Formula	Space group	Theory	Remark	Result	lab value
TaNb2AlB8	P6/mmm	r²SCAN	-	(ρλ)_max (worst transport axis) 17.3 ×10⁻¹⁶ Ω m²	-
Ti<sub>6</sub>InSb<sub>2</sub>	P-62m	r²SCAN	-	free-carrier plasma frequency 1.94 eV; root-mean-square Fermi velocity 2.45 ×10⁵ m/s; figure of merit ρ<sub>0λ</sub> 33.8 ×10⁻¹⁶ Ω m²; minimum plasma frequency 1.28 eV; maximum Drude plasma frequency 2.83 eV; ρλ product along the best axis 16.4 ×10⁻¹⁶ Ω m²	-
Ba<sub>2</sub>Ti<sub>5</sub>O<sub>9</sub>	Pmm2	r2SCAN+U	-	largest local spin moment inside an integration sphere 0.68 μ_B; stabilization energy of the best altermagnetic state over the best competing magnetic state -56 meV per magnetic atom	-
Y<sub>2</sub>Fe<sub>3</sub>Co	R-3m	r²SCAN	-	cell volume per atom 16 Å³ per atom	-
MnIr<sub>4</sub>Ga<sub>3</sub>	Pmmm	r²SCAN	-	minimum Ir–Ga interatomic distance 2.57 angstrom; minimum Mn–Ir interatomic distance 2.62 angstrom	-
HgBr<sub>2</sub>	P-3m1	r2SCAN+rVV10	-	cell volume per atom 29 Å³ per atom	HgBr2 (Cmc21): volume 32.73 Å³/atom (diffraction)
Mg<sub>2</sub>Au<sub>9</sub>Zn	P4/mmm	r²SCAN	-	spectral position of the reflectivity minimum 480 nm; reflectivity at the dip 50 %	-
La2InSn5	Pbam	r²SCAN	-	cell volume per atom 28 Å³ per atom	-
CePuIr2P2	P-3m1	r²SCAN	-	net magnetic moment μ 0.0 μB/atom	-
Mg<sub>4</sub>Ag<sub>3</sub>Au<sub>2</sub>	C2/m	r²SCAN	-	average volume of magnesium atoms by Bader partitioning 6.1 Å3; average volume of silver atoms by Bader partitioning 24.2 Å3; average volume of gold atoms by Bader partitioning 31.4 Å3	-
YMnCo4	F-43m	r²SCAN	-	NN Co–Co separation 2.44 angstrom; minimum Mn–Co interatomic distance 2.88 angstrom; minimum Y–Co interatomic distance 2.88 angstrom	-
CsHoHgTe<sub>3</sub>	Cmcm	r2SCAN+rVV10	4f levels left out	energy above the hull (EAH) 0.0 meV/atom; crystal density 6.72 g/cm3; SOC-corrected formation energy -1.175 eV per atom	-
Y<sub>6</sub>RuRh<sub>5</sub>	Cmmm	r²SCAN	metallic, and in good metals electrons carry most of the heat	Pugh's ratio B/G 2.71; compressional wave velocity 4.69 km/s; transverse sound velocity 2.33 km/s; Debye-averaged speed of sound 2.62 km/s; Debye temperature (Θ<sub>D</sub>) 288 K; minimal lattice thermal conductivity (k<sub>min</sub>) 0.71 W/(m K)	-
ZrMnAl	Imma	r²SCAN	-	spectral width of the hyperbolic regime 0.00 eV; ⟨ε<sub>2</sub>^inter⟩ (800–2500 nm) 35	-
SrZn(SeO<sub>3</sub>)<sub>2</sub>	P2<sub>1</sub>/c	r²SCAN	-	electron effective mass in a direction tilted 7 degrees from the perpendicular to the ab plane 3.2 m₀; electron m* (∥ b) 16 m₀; m<sub>e</sub>* at 7° from a 48 m₀	-
TiPt2Zn2Ga	Pmc21	r²SCAN	-	average partial charge on titanium by Bader partitioning 1.53 e; average partial charge on platinum by Bader partitioning -1.41 e; average partial charge on zinc by Bader partitioning 0.37 e; average partial charge on gallium by Bader partitioning 0.53 e	-